(NH4)2Si(NH3)S3·2NH3 (P-1): calculated and measured properties

### Volume
| source | value | notes |
|---|---|---|
| r2SCAN+rVV10 | 9.87 Å³/atom | calculated |
| experiment | 10.36 Å³/atom | 123 K, diffraction |